DFT results

When Ba2PbBi2 [Cmc21] is calculated with PET-OMat-S (machine-learned potential), the volume is 42.9 Å³ per atom.
When Cs2TiF2Br4 [C2/m] is calculated with HSE06, the volume is 34.3 Å³ per atom.
When AgPdRhZr [Pmmm, No. 47] is calculated with PBEsol, the volume is 15.9 Å³ per atom.
When LaP2 [Fm-3m, No. 225] is calculated with LDA, the volume is 24.6 Å³ per atom. In the lab, LaP2 (Cc) shows a volume of 22.77 Å³/atom (diffraction).
We ran PBEsol on IPbSbSe2 [C2/m, No. 12] and found that its volume is 31.5 Å³ per atom.
When Mg4ZnSeTe4 [I-4m2] is calculated with vdW-DF2, the volume is 33.4 Å³ per atom.
When Cd2HfTiO6 [R3] (+1.5% uniaxial strain along [0001]) is calculated with HSE06, the volume is 12.6 Å³ per atom.
When CoCr [Pnma, No. 62] (at 20 GPa) is calculated with PET-MAD-S 1.6 (machine-learned potential), the volume is 9.8 Å³ per atom.
When BaLiLuS2Te [Cmcm, No. 63] is calculated with PBEsol, the volume is 26.2 Å³ per atom.
When Ag2HfO6S [Fm-3m, No. 225] (at 7.5 GPa) is calculated with PBEsol, the volume is 10.1 Å³ per atom.
We ran PBEsol on Nb7Sn [I4/mmm, No. 139] (+1.2% biaxial strain in the (110) plane) and found that its volume is 18.1 Å³ per atom.
We ran rev-vdW-DF2 on BiGeSbSe4 [Pm, No. 6] (Pm order with 67% unlike pairs) and found that its volume is 26.7 Å³ per atom.
When Cl6Na3Y [R-3, No. 148] is calculated with PBEsol, the volume is 26.2 Å³ per atom. Measurements on Cl6Na3Y (P21/c) find a volume of 25.23 Å³/atom (293 K, diffraction).
When W2Ru5Pt [Amm2] is calculated with LDA, the volume is 13.8 Å³ per atom.
When CIN [Pmmn, No. 59] is calculated with HSE06+D3, the volume is 29.0 Å³ per atom.
When Ag7LuO12 [Im-3, No. 204] is calculated with SevenNet-l3i5 (machine-learned potential), the volume is 12.5 Å³ per atom.
When Al6Ni5Pt [Cmmm, No. 65] is calculated with MACE-MPA-0 (machine-learned potential), the volume is 12.5 Å³ per atom.
When Ag2Br2I2Zn [P1, No. 1] is calculated with HSE06, the volume is 34.4 Å³ per atom.
We ran PBEsol on Y2Zr2BiSb [Cmcm] and found that its volume is 25.0 Å³ per atom.
We ran r2SCAN on Cu3Hg5 [P4/mmm, No. 123] and found that its volume is 18.1 Å³ per atom.
We ran MACE-MPA-0+D3(BJ) (machine-learned potential) on HfLaNO2 [Pmma, No. 51] (at 2.5 GPa) and found that its volume is 13.7 Å³ per atom.
When Nb6V [R-3, No. 148] (-0.75% biaxial strain in the (0001) plane) is calculated with r2SCAN, the volume is 17.3 Å³ per atom.
When Hf3PtS2Se6 [P2/m] (+0.5% uniaxial strain along [010]) is calculated with PET-OMat-S+D3(BJ) (machine-learned potential), the volume is 22.8 Å³ per atom.
We ran PBEsol on SeZn [R3m, No. 160] and found that its volume is 22.4 Å³ per atom. In the lab, SeZn (F-43m) shows a volume of 22.76 Å³/atom (diffraction).